First-principles data

| crystal | symmetry | case | functional | remark | result | experiment |
|---|---|---|---|---|---|---|
| rhombohedral NiWF<sub>6</sub> | R-3, #148 | - | r2SCAN+rVV10 | - | largest spin moment on one atom 1.680 μB | - |
| tetragonal K<sub>2</sub>FeGeTe<sub>4</sub> | I-42m, #121 | - | mTASK | - | largest spin moment on one atom 3.634 μB | - |
| NiZrF6 | Fm-3m | -1.5% biaxial strain in the (001) plane | PBE0-1/3 | - | largest spin moment on one atom 1.830 μB; energy relative to the unstrained cell 5.693 meV/atom; mean in-plane stress, positive in tension -3.972 GPa | - |
| orthorhombic CrIn<sub>2</sub>SbO<sub>8</sub> | Cmmm, #65 | on the lattice of MoIn2SbO8 | r2SCAN | - | largest spin moment on one atom 1.130 μB | - |
| tetragonal HfV<sub>2</sub>O<sub>4</sub> | I4<sub>1</sub>/amd, #141 | - | LDA | - | largest spin moment on one atom 1.983 μB | - |
| monoclinic Mn<sub>5</sub>S<sub>4</sub>Se | Cm, #8 | on the lattice of Cd5S4Se | PBEsol | - | largest spin moment on one atom 4.464 μB | - |
| hexagonal CeHCl<sub>2</sub> | P6<sub>3</sub>/mmc, #194 | - | HSE06+D3(BJ) | - | largest spin moment on one atom 0.915 μB | - |
| monoclinic VSeBr | P2<sub>1</sub>/m, #11 | - | LDA | - | largest spin moment on one atom 2.294 μB | - |
| V4GeTe8 | F-43m | - | HSE06 | - | largest spin moment on one atom 2.083 μB | - |
| MnWO4 | P-1 | - | HSE06 | not the ground state | largest spin moment on one atom 4.395 μB | MnWO4 (P2/c): ordered moment = 4.42 μB (for Mn) |
| trigonal Cs<sub>2</sub>BaMnBr<sub>6</sub> | P-3m1, #164 | on the lattice of Cs2SrMnBr6 | HSE06 | - | largest spin moment on one atom 4.669 μB | - |
| rhombohedral Sm<sub>6</sub>IrO<sub>12</sub> | R-3, #148 | - | mBEEF | doubtful | largest spin moment on one atom 4.978 μB | - |
| hexagonal PuCl<sub>3</sub> | P6<sub>3</sub>/m, #176 | +3% biaxial strain in the (0001) plane | r2SCAN | - | largest spin moment on one atom 4.800 μB; energy relative to the unstrained cell 6.343 meV/atom; mean in-plane stress, positive in tension 1.248 GPa | - |
| cubic LaFeF<sub>6</sub> | Fm-3m, #225 | -0.8% biaxial strain in the (110) plane | PBEsol | - | largest spin moment on one atom 4.053 μB; energy relative to the unstrained cell 0.933 meV/atom; mean in-plane stress, positive in tension -0.984 GPa | - |
| rhombohedral ScFeO<sub>3</sub> | R-3c, #167 | - | HSE06 | - | largest spin moment on one atom 4.250 μB | ScFeO3 (R3c): ordered moment = 3.71 μB (for Fe, roughly, at 5 K) |
| trigonal LiSrCuCl<sub>6</sub> | P312, #149 | - | TM | - | largest spin moment on one atom 0.768 μB | - |
| hexagonal MoVTe<sub>4</sub> | P-6m2, #187 | - | HSE06 | - | largest spin moment on one atom 1.480 μB | - |
| monoclinic MnSbO<sub>2</sub>I | P2<sub>1</sub>/m, #11 | on the lattice of CdSbO2I | r2SCAN0 | - | largest spin moment on one atom 4.621 μB | - |
| Cr2MoMn | R-3m | - | PBEsol | doubtful: a reported test of magnetic order or of stability may not show what is said of it | largest spin moment on one atom 1.226 μB | - |
| rhombohedral CrSbF<sub>6</sub> | R-3, #148 | - | PBEsol | doubtful: two programs disagree under PBEsol | largest spin moment on one atom 2.510 μB | - |
| Ba2LaRuO6 | P-1 | external pressure of 8 GPa | vdW-DF-cx | not the ground state | largest spin moment on one atom 1.825 μB | Ba2LaRuO6 (P-1) at ambient pressure: ordered moment = 1.96 μB (powder, for Ru, neutron diffraction) |
| monoclinic Gd<sub>2</sub>Si<sub>2</sub>O<sub>7</sub> | C2/m, #12 | +0.75% biaxial strain in the (100) plane | DD-RSH-CAM | - | largest spin moment on one atom 6.982 μB | - |
| monoclinic BaSr<sub>2</sub>NiO<sub>4</sub> | C2/c, #15 | at 2.5 GPa | SOGGA11 | - | largest spin moment on one atom 1.278 μB | - |
| trigonal Li<sub>2</sub>NiO<sub>2</sub> | P-3m1, #164 | - | LDA | - | largest spin moment on one atom 1.502 μB | - |